LiBiSe2 (space group P4mm); PBEsol; volume 24.3 Å³/atom
orthorhombic Hf3WO8 (space group Cmmm); SCAN (remark: doubtful); density of states N(E) averaged over approximately EF ± 0.4 eV 0.496 states/eV per atom
tetragonal V2O5 (space group I4/mmm), at 2.5 GPa; r2SCAN; lattice constant a 4.931 Å; c-axis lattice parameter 8.623 Å; volumetric mass density 2.881 g cm⁻³; average nearest-neighbour interatomic distance 1.769 Å; shortest O–neighbor distance in the first coordination shell 1.736 Å; longest center-to-vertex distance in the O coordination polyhedron 1.793 Å [expt.: V2O5 (orthorhombic, Pmmn) at ambient pressure: density 3.35 g/cm³]
BiTe (space group Fm-3m); SevenNet-l3i5 (machine-learned potential) (remark: without LO-TO splitting); maximum zone-center phonon frequency (no LO-TO splitting) 53 cm⁻¹ [expt.: BiTe (P-3m1): highest zone-centre phonon 128 cm⁻¹ (film, Raman at room temperature)]